GaS, 2D slab by PW91 -> electron affinity 4.00 eV
Ga3TeSeS, nanosheet, biaxial strain ε∥ = +3% by GLLB-SC -> hole mass (harmonic mean over directions) 2.248 m_e
HfZr<sub>3</sub>S<sub>8</sub> (space group I-42m, tetragonal), external pressure of 1.5 GPa by GFN1-xTB (tight binding) -> volume 20.6 Å³ per atom
Pb<sub>3</sub>Zr<sub>2</sub>TiO<sub>9</sub> (space group Amm2, orthorhombic) by PBE -> volume 14.3 Å³ per atom
CdAu<sub>3</sub> (space group Pm-3m, cubic) by LDA+SOC (remark: doubtful) -> density of states within about 0.2 eV of the Fermi level 0.338 states/eV per atom, mean Fermi velocity 10.52 10⁵ m/s
NbMo (space group Pm-3m) by AM05 -> bulk modulus 234 GPa
Mg2CdZnO4 (space group P3m1), P3m1 order with 40% unlike pairs by MACE-MPA-0+D3(BJ) (machine-learned potential) -> volume 13.0 Å³ per atom
TiSiC2 (space group P-4m2) by PBE -> theoretical band gap 0.39 eV
NaAgCl2 (space group P-3m1), -2.25% biaxial strain in the (0001) plane, other dimensions held by GLLB-SC -> mean electron effective mass 0.46 electron masses
ReSSe, sheet by PBE -> work function 4.30 eV
WMoO<sub>6</sub> (space group P4/mmm, tetragonal) by PBE (remark: doubtful) -> density of states within about 0.2 eV of the Fermi level 0.113 states/eV per atom
CdMg3O4 (space group Cm) by PBE -> formation energy -2.22 eV per atom
Mo<sub>2</sub>SSe<sub>3</sub> (space group Pmn2<sub>1</sub>, orthorhombic), ε<sub>biax</sub> = -2.4% in the (001) plane, all other strains zero by GFN1-xTB (tight binding) (remark: doubtful: it relaxed to a cell whose proportions differ from the given one's by over 8%) -> hole mass (harmonic mean over directions) 1.487 m_e, energy relative to the unstrained cell 11.94 meV/atom, mean in-plane stress, positive in tension -4.245 GPa
ScAl<sub>3</sub>O<sub>6</sub> (space group P-3m1, trigonal) by TPSS -> hole mass (harmonic mean over directions) 0.798 m_e
LiMnO<sub>2</sub> (space group Fddd, orthorhombic) by PBE+U -> volume 9.6 Å³ per atom [expt.: LiMnO2 (Pmmn): volume 9.23 Å³/atom (diffraction)]
Pt<sub>3</sub>S<sub>2</sub>Se<sub>4</sub> (space group P-3m1, trigonal), under uniaxial strain of -0.75% in the [11-20] direction by PBE+D3(BJ) -> volume 18.9 Å³ per atom
InP (space group P-6m2, hexagonal) by PBE -> volume 22.1 Å³ per atom [expt.: InP (F-43m): volume 25.03 Å³/atom (diffraction)]
Ca<sub>3</sub>SnS (space group Pm-3m, cubic) by PBE -> shear modulus (Hill average) 28.47 GPa, Young's modulus (Hill average) 68.78 GPa, elastic constant C11 100.0 GPa, elastic constant C12 8.84 GPa, elastic constant C44 20.58 GPa
FeB (space group Pnma, orthorhombic), uniaxial strain ∥ [001]: +1%, transverse dimensions constant by PBEsol -> mean distance to the nearest neighbour 1.958 Å, shortest distance from Fe to its first shell of neighbours 2.120 Å, longest distance from Fe to its first shell of neighbours 2.144 Å
ScTaO4 (space group P-4m2) by PBEsol -> hole mass (harmonic mean over directions) 1.197 m_e
Fe<sub>2</sub>Pt<sub>3</sub>PdNi<sub>2</sub> (space group Pmm2, orthorhombic) by EAM (force field) -> bulk modulus 206 GPa
orthorhombic tridymite (SiO<sub>2</sub>) (space group C222<sub>1</sub>, orthorhombic), -0.8% biaxial strain parallel to (100) by PBE -> theoretical smallest direct gap 6.331 eV [expt.: unstrained SiO2 (P42/mnm): optical gap 8.75 eV (single crystal, 290 K, optical absorption threshold)]
HgZn2PAs (space group P4mm) by PET-OMat-S (machine-learned potential) (remark: doubtful: it includes the strain energy of another functional's geometry) -> formation energy 0.10 eV per atom
NaGe<sub>2</sub>N<sub>3</sub> (space group Cmc2<sub>1</sub>, orthorhombic) by PBE -> volume 12.6 Å³ per atom